Mg2ZnCd3Se2Te4 in C2
functional: HSE06
calculated band gap: 1.90 eV

AgZn2Al in I-4m2
functional: HSE06
calculated band gap: 0.00 eV

ScIn2N3 in P-3m1, -0.5% biaxial strain in the (0001) plane
functional: GW (G0W0 from HSE06)
calculated band gap: 2.29 eV

NaAgSe in F-43m
functional: rSCAN
calculated band gap: 0.49 eV

zinc-blende SiGe in F-43m
functional: HISS
calculated band gap: 1.33 eV
experimental value: Si0.5Ge0.5 (alloy, amorphous): optical gap 1.43 eV (film, hydrogenated a-Si,Ge:H, about 50 at.% Ge, magnetron sputtered, Tauc plot)

TiSnS2Se2 in P-3m1, at 6 GPa
functional: LDA+SOC
calculated band gap: 0.00 eV

AlGe2Sb in I-42d, on the lattice of GaGe2Sb
functional: r2SCAN
calculated band gap: 0.52 eV

A15 V3Pt in Pm-3n, -0.75% uniaxial strain along [110]
functional: PBEsol
calculated band gap: 0.00 eV
experimental value: unstrained V3Pt (Pm-3n): band gap 0 eV (a metal, no gap)

ordered In0.25Ga0.75P0.25Sb0.5As0.25 in Pmm2, -3% uniaxial strain along [001], other dimensions held
functional: HSE06
calculated band gap: 0.64 eV

ZrMoN in P4/nmm, at 4 GPa
functional: r2SCAN
calculated band gap: 0.00 eV

CuI in C2/m
functional: GW (G0W0 from HSE06)
calculated band gap: 3.29 eV
experimental value: CuI (sphalerite, F-43m): band gap 2.95 eV (298 K, direct)

orthorhombic CuGeO3 in Pmma, +1% biaxial strain in the (001) plane
functional: r2SCAN+D3(BJ)
remark: not the ground state
calculated band gap: 1.01 eV
experimental value: unstrained CuGeO3 (Pmma): optical gap 3.5 eV (roughly, at an unstated temperature, from the absorption edge)